Computed values

Within r2SCAN+rVV10, L12 CrCo3 (Pm-3m) is found to have a cell volume per atom of 10.7 Å³ per atom.

Within MACE-MPA-0 (machine-learned potential), Ni8Co2MnFe (No. 162) is found to have a cell volume per atom of 11.2 Å³ per atom.

PdTiGe (No. 187) was studied in GGA-PBEsol, where its cell volume per atom equals 15.1 Å³ per atom. When PdTiGe (P-62m) is measured, the volume is 15.52 Å³/atom (293 K, diffraction).

Within r²SCAN, K2NaBi (P63/mmc) is found to have a cell volume per atom of 39.6 Å³ per atom.

CdI2-type CaI2 (P-3m1) was studied in r2SCAN+D3(BJ), where its cell volume per atom equals 40.5 Å³ per atom.

Ge6TeSe5 (No. 8) was studied in SevenNet-0 (machine-learned potential), where its cell volume per atom equals 25.3 Å³ per atom.

Within GGA-PBEsol, Al2Cu4Ni (No. 160) is found to have a cell volume per atom of 12.2 Å³ per atom.

Sn2CdBeP4 (No. 82) was studied in r²SCAN, where its cell volume per atom equals 22.5 Å³ per atom.

Within r²SCAN, Sc4Ir2Rh (R-3m) is found to have a cell volume per atom of 18.6 Å³ per atom.

Within MACE-MPA-0 (machine-learned potential), Zn7S3TeSe3 (No. 8) is found to have a cell volume per atom of 22.9 Å³ per atom.

Cd5STe4 (Cm) was studied in GGA-PBEsol, where its cell volume per atom equals 32.0 Å³ per atom.

GaBaSbF (No. 129) was studied in r²SCAN, where its cell volume per atom equals 24.9 Å³ per atom.